CsCl-type TmCd in Pm-3m
functional: optB86b-vdW
volume per atom: 24.4 Å^3/atom
experiment: volume 24.21 Å³/atom (diffraction)

TaTlS3 in Pnma, orthorhombic
functional: PBE+D3
volume per atom: 22.6 Å^3/atom
experiment: volume 22.97 Å³/atom (diffraction)

kamiokite (Mo3Fe2O8)
functional: PBE0
volume per atom: 11.1 Å^3/atom
experiment: volume 11.20 Å³/atom (diffraction)

W5B21 in P63/m, hexagonal
functional: PBEsol, at 300 K with vibrations, on the crystal relaxed again in that
volume per atom: 8.5 Å^3/atom

Mn15Si26 in I-42d, tetragonal
functional: r2SCANh
volume per atom: 12.0 Å^3/atom
experiment: volume 12.18 Å³/atom (diffraction)

wadeite-type K2Si4O9
functional: B3LYP
volume per atom: 12.4 Å^3/atom
experiment: volume 12.00 Å³/atom (diffraction)

Zr5Ge3 in P63/mcm, hexagonal
functional: PBE
volume per atom: 20.0 Å^3/atom

cubic Tl2O3
functional: PBE
volume per atom: 15.6 Å^3/atom
experiment: volume 14.62 Å³/atom (diffraction)